First-principles data

| formula | symmetry | system | theory | remark | computed electronic band gap [eV] | lab value |
|---|---|---|---|---|---|---|
| HfO$_8$Zr$_3$ | P$\bar{4}$m2, tetragonal | - | HSE06 hybrid DFT | - | 5.8 | - |
| BiGaZr$_2$ | Amm2, orthorhombic | applied [001]–[010] shear of +1.5% | DFT (PBE) | - | 0.0 | - |
| rhombohedral Cl$_3$CsGe | R3m, rhombohedral | -0.75% (0001) biaxial strain | HSE06@PBE | - | 2.7 | - |
| alpha′-Ga$_2$S$_3$ | Cc, monoclinic | - | HSE06@PBE | doubtful | 2.7 | band gap 2.8 eV |
| BaO$_2$Sr | R$\bar{3}$m, rhombohedral | -1.5% (0001) biaxial strain | DFT (PBE) | - | 2.5 | - |
| Br$_2$Sn | P$\bar{3}$m1, trigonal | - | HSE03 | - | 2.4 | Br2Sn (Pnma): band gap 3.4 eV (powder, 300 K, diffuse reflectance) |
| ClGePSn | - | 2D slab | HSE03 | - | 1.4 | - |
| Al$_3$As$_6$B$_2$Ga | Cm, monoclinic | -0.5% (001) biaxial strain | DFT (PBE) | - | 0.4 | - |
| Ru3IrO8 | Cmmm | +2% biaxial strain in the (010) plane, other dimensions held | DFT (PBE) | - | 0.0 | - |
| CuIn$_2$Sn | C2/m, monoclinic | - | DFT (PBE) | - | 0.0 | - |
| AgLuPrZn | P4mm, tetragonal | - | DFT (PBEsol) | - | 0.0 | - |
| double perovskite Ba$_2$CaO$_6$Te | - | at a pressure of 6 GPa | PBE0@PBE | - | 6.3 | - |
| Cd$_2$HgS$_2$Se | P3m1, trigonal | - | HSE06 hybrid DFT | - | 1.1 | - |
| AuCu$_3$Sn$_4$ | P$\bar{3}$m1, trigonal | applied [11$\bar{2}$0]–[1$\bar{1}$00] shear of +1.2% | PBEsol+D3(BJ) | - | 0.0 | - |
| MgNSbSi | P3m1, trigonal | - | revPBE | - | 0.3 | - |
| BiLi$_5$O | F$\bar{4}$3m, cubic | - | GW (G0W0@PBE) | - | 0.6 | - |